DFT results

When rutile germania (at 6 GPa) is calculated with PBEsol, the hole conductivity effective mass (directional harmonic mean) is 1.242 m_0, the Hill-averaged shear modulus G_H is 133.9 GPa, the Young's modulus E in the Hill approximation is 343.1 GPa, the elastic stiffness constant C11 is 319.7 GPa and the elastic stiffness constant C12 is 219.7 GPa. In experiments on GeO2 (P42/mnm) at ambient pressure, the C12 is 188.2 GPa (single crystal, ultrasonics). In experiments on GeO2 (rutile structure, P42/mnm) at ambient pressure, the C11 is 337.2 GPa (298 K). In experiments on GeO2 (rutile, P42/mnm) at ambient pressure, the shear modulus is 150.9 GPa (293 K, Hill average of single-crystal elastic constants, ultrasonic pulse). In experiments on GeO2 (tetragonal, P42/mnm) at ambient pressure, the Young's modulus is 378 GPa (isotropic average).

We ran PBE on rock-salt calcium sulfide (+2.4% uniaxial strain along [001]) and found that its hole conductivity effective mass (directional harmonic mean) is 0.503 m_0, its strain energy is 4.505 meV atom⁻¹ and its uniaxial stress σ (positive in tension) is 2.481 GPa.

When cubic zinc selenide (-1.5% biaxial strain in the (001) plane) is calculated with r²SCAN+D3(BJ), the hole conductivity effective mass (directional harmonic mean) is 0.281 m_0, the strain energy is 2.689 meV atom⁻¹ and the ⟨σ_∥⟩ (tension positive) is -1.314 GPa. In experiments on unstrained ZnSe (zincblende, F-43m), the hole mass is 0.6 m_e (300 K).

We ran LDA on beta-strontium cyanamide (+1.6% biaxial strain in the (0001) plane) and found that its hole conductivity effective mass (directional harmonic mean) is 0.841 m_0, its strain energy is 2.282 meV atom⁻¹ and its ⟨σ_∥⟩ (tension positive) is 1.470 GPa.

When AlB2N2P [P3m1] is calculated with LAK (remark: doubtful), the hole conductivity effective mass (directional harmonic mean) is 0.366 m_0.

When B2NP [I-42d] (+1% biaxial strain in the (110) plane) is calculated with GLLB-SC, the hole conductivity effective mass (directional harmonic mean) is 0.839 m_0.

We ran LAK on ordered Sc0.5In0.5N [P4/nmm] and found that its hole conductivity effective mass (directional harmonic mean) is 0.528 m_0.

We ran PBEsol on 3C-silicon carbide (-2% uniaxial strain along [001]) and found that its hole conductivity effective mass (directional harmonic mean) is 0.489 m_0, its strain energy is 4.293 meV atom⁻¹ and its uniaxial stress σ (positive in tension) is -6.085 GPa. Experiment gives unstrained SiC (3C, F-43m) a hole mass of 0.45 m_e.

We ran LDA on Rb6Te2Se [Immm] (remark: doubtful) and found that its hole conductivity effective mass (directional harmonic mean) is 2.022 m_0.

When LiYS2 [R-3m] (on the lattice of LiYSe2) is calculated with PBEsol, the hole conductivity effective mass (directional harmonic mean) is 0.899 m_0.

When CdZn2Se2Te [P3m1] is calculated with PBE+D3(BJ), the hole conductivity effective mass (directional harmonic mean) is 0.189 m_0.

When K4Cl3F [Pm-3m] is calculated with PBE (remark: doubtful), the hole conductivity effective mass (directional harmonic mean) is 5.927 m_0.

When HfSiC2 [R3m] (+1% uniaxial strain along [0001]) is calculated with PBEsol (remark: doubtful), the hole conductivity effective mass (directional harmonic mean) is 1.246 m_0.

When K4ZnAs2 [R-3m] (at 0.5 GPa) is calculated with r2SCAN (remark: doubtful), the hole conductivity effective mass (directional harmonic mean) is 2.320 m_0.

When rock-salt magnesium oxide (-3.6% biaxial strain in the (111) plane) is calculated with WC, the hole conductivity effective mass (directional harmonic mean) is 0.859 m_0, the strain energy is 32.16 meV atom⁻¹ and the ⟨σ_∥⟩ (tension positive) is -16.29 GPa.

When B3 beryllium telluride is calculated with TASK, the hole conductivity effective mass (directional harmonic mean) is 0.283 m_0.

When cubic calcium fluoride (+1% biaxial strain in the (111) plane) is calculated with PBEsol, the hole conductivity effective mass (directional harmonic mean) is 1.920 m_0, the strain energy is 0.770 meV atom⁻¹ and the ⟨σ_∥⟩ (tension positive) is 1.291 GPa.

When ordered Sc0.75Al0.25N [Imm2] is calculated with PBEsol, the hole conductivity effective mass (directional harmonic mean) is 0.380 m_0, the Hill-averaged shear modulus G_H is 74.40 GPa, the Young's modulus E in the Hill approximation is 195.5 GPa, the ω_max(Γ) of the simulation cell is 691.1 cm-1, the Poisson's ratio (Voigt–Reuss–Hill average) is 0.314 and the longitudinal sound velocity v_l (polycrystalline) is 8.649 km s⁻¹.

We ran PBEsol+SOC on antifluorite sodium oxide (remark: doubtful) and found that its hole conductivity effective mass (directional harmonic mean) is 1.389 m_0.

We ran LDA (VWN) on BaAlGeH [P3m1] (+2% biaxial strain in the (0001) plane) and found that its hole conductivity effective mass (directional harmonic mean) is 0.511 m_0.

We ran PBE on ordered AlP0.5Sb0.5 [P3m1] (at 1 GPa) (remark: doubtful: the gap is so narrow that the bands may be inverted) and found that its hole conductivity effective mass (directional harmonic mean) is 0.268 m_0.

We ran LDA on ordered Cd0.5Zn0.5S [P-4m2] and found that its hole conductivity effective mass (directional harmonic mean) is 0.317 m_0.

When AlBN2 [P-4m2] (+3% shear strain between [001] and [100]) is calculated with r2SCAN (remark: doubtful), the hole conductivity effective mass (directional harmonic mean) is 1.323 m_0.

We ran PW91 on GaAl3As4 [P3m1] and found that its hole conductivity effective mass (directional harmonic mean) is 0.213 m_0.